Calculated properties

compound; space group; system; functional; result; observed
tetragonal Ta₅W₃Mo₄N₄; P4mm, no. 99; -; GGA-PBE; enthalpy of formation -0.6 eV/atom; -
tetragonal LiMo₂O₄; P4₁22, no. 91; transition: Néel; r²SCAN+U fit to orders; Curie-Weiss temperature from energy mapping -681 K; -
LiNiMoCl6; P2221; -; r²SCAN+U+rVV10; calculated energy gap 3.0 eV; -
hexagonal bismuth tellurium chloride (BiTeCl); P6₃mc, no. 186; gap: HSE06, wavelength: 589, thickness: 500; r²SCAN+D4; calculated Kane parameter Ep for the transition across the lowest direct bandgap 0.75 eV; -
rhombohedral lead(II) selenite (PbSeO₃); R3m, no. 160; -; GGA-PBE; enthalpy of formation -1.0 eV/atom; PbSeO3 (monoclinic, P21/m): formation enthalpy -537.6 kJ/mol (298 K)
tetragonal FePaO₄; I4₁/amd, no. 141; -; r²SCAN+U; calculated energy gap 2.6 eV; -
hexagonal TmAu₃; P6₃/mmc, no. 194; -; GGA-PBE; cell volume per atom 20 A^3/atom; TmAu3 (Pmmn): volume 18.83 Å³/atom (diffraction)
tetragonal tantalum dioxide fluoride (TaO₂F); P4/mmm, no. 123; -; HSE; calculated Eg (direct) 4.07 eV; TaO2F (perovskite-type with empty A site, Pm-3m): band gap 4.1 eV (powder, diffuse reflectance)
monoclinic lithium zirconium oxide; C2/c, no. 15; -; r²SCAN0; magnetization M 0.0 Bohr magnetons per atom; -
Li2ScPS; P-3m1; -; r²SCAN; magnetization M 0.0 Bohr magnetons per atom; -
orthorhombic Ca₄MgSb₄; Cmce, no. 64; -; r²SCAN+rVV10; cell volume per atom 29 A^3/atom; -
cinnabar-type mercury(II) selenide; -; -; HSE; calculated energy gap 1.6 eV; HgSe (F-43m): band gap 0.0 eV (zero-gap material)
orthorhombic Cr₃IrO₆F₂; Cmmm, no. 65; -; HSE; electronic band gap at the HSE06 level 0.48 eV; -
NaSi2BO6; C2; gap: HSE06, wavelength: 589, thickness: 500; an independent-particle absorption spectrum (r²SCAN, shifted to HSE06's gap); νd 89.0; -
monoclinic FeVO(PO₄); C2/c, no. 15; -; r²SCAN+U; enthalpy of formation -2.3 eV/atom; -
tetragonal La₂MoO₆; I4₁/acd, no. 142; -; DD-r²SCANH with spin-orbit coupling; calculated energy gap 4.8 eV; optical gap 3.65 eV (at an unstated temperature, by reflection spectroscopy, on a powder)